Simulation summary

| crystal | space group | case | method | result | measured |
|---|---|---|---|---|---|
| 4H-Ge | P63/mmc | - | PBE | a 4.074 angstrom; cell length c 13.34 angstrom; calculated density 5.034 g/cm³; mean NN distance 2.492 angstrom | a = 3.99, c = 13.107 Å (4-layer polytype, powder X-ray diffraction refinement); Ge (diamond, Fd-3m): density = 5.32 g/cm³ (298 K) |
| Ba2NbTiO6 | P4/mmm | -1% biaxial strain in the (110) plane | PBEsol | a 4.032 angstrom; cell length c 7.986 angstrom; calculated density 6.543 g/cm³; mean NN distance 2.161 angstrom; shortest Ti–neighbor distance in the first coordination shell 1.992 angstrom; longest Ti bond length in the first coordination shell 2.016 angstrom | - |
| Gd4IrIn | #216 | - | PBE+U | a 13.87 angstrom | - |
| Al2AsSb | #160 | -0.75% biaxial strain in the (0001) plane | LDA | a 4.131 angstrom; cell length c 20.52 angstrom; calculated density 4.117 g/cm³; mean NN distance 2.496 angstrom; shortest Al–neighbor distance in the first coordination shell 2.448 angstrom; longest Al bond length in the first coordination shell 2.643 angstrom | - |
| Zr2CN | #166 | -1.5% biaxial strain in the (0001) plane | PBEsol | a 3.215 angstrom; cell length c 16.16 angstrom; calculated density 7.183 g/cm³; mean NN distance 2.289 angstrom; shortest C–neighbor distance in the first coordination shell 2.286 angstrom; longest C bond length in the first coordination shell 2.286 angstrom | - |
| Pt2Ni2GeSi3 | Pm | - | PBEsol | a 5.351 angstrom; lattice parameter b 3.505 angstrom; cell length c 5.849 angstrom; calculated density 10.06 g/cm³; mean NN distance 2.332 angstrom; lattice parameter β (conventional cell) 90.28 ° | - |
| NiWO4 | #13 | +1.5% biaxial strain in the (001) plane | r2SCAN | a 4.655 angstrom; lattice parameter b 5.748 angstrom; cell length c 4.866 angstrom; calculated density 7.818 g/cm³; mean NN distance 1.883 angstrom; shortest Ni–neighbor distance in the first coordination shell 2.034 angstrom | NiWO4 (monoclinic wolframite, P2/c): a = 4.599, c = 4.907 Å (diffraction, on the paper's own axes) |
| Hf3V2Se10 | #164 | +3% biaxial strain in the (0001) plane | PBE+D3(BJ) | a 3.703 angstrom; cell length c 29.14 angstrom; calculated density 6.847 g/cm³; mean NN distance 2.621 angstrom; shortest V–neighbor distance in the first coordination shell 2.554 angstrom; longest V bond length in the first coordination shell 2.557 angstrom | - |
| SrTiO3 | #127 | - | PBEsol | a 5.510 angstrom; cell length c 3.896 angstrom; calculated density 5.153 g/cm³; mean NN distance 2.107 angstrom; shortest O–neighbor distance in the first coordination shell 1.948 angstrom; longest O bond length in the first coordination shell 1.948 angstrom | SrTiO3 (cubic, Pm-3m): density = 5.11 g/cm³ |
| FeNiB2 | #119 | - | PBE | a 2.954 angstrom; cell length c 14.72 angstrom; calculated density 7.037 g/cm³; mean NN distance 1.957 angstrom; shortest B–neighbor distance in the first coordination shell 1.804 angstrom; longest B bond length in the first coordination shell 1.804 angstrom | - |
| HfTiNb2Si4 | Pm | - | r2SCAN | a 5.077 angstrom; lattice parameter b 3.717 angstrom; cell length c 6.590 angstrom; calculated density 7.003 g/cm³; mean NN distance 2.508 angstrom; lattice parameter β (conventional cell) 90.48 ° | - |
| WPtSe4 | #10 | at 1 GPa | rVV10 | a 5.554 angstrom; lattice parameter b 3.598 angstrom; cell length c 6.635 angstrom; calculated density 8.704 g/cm³; mean NN distance 2.567 angstrom; shortest Se–neighbor distance in the first coordination shell 2.554 angstrom | - |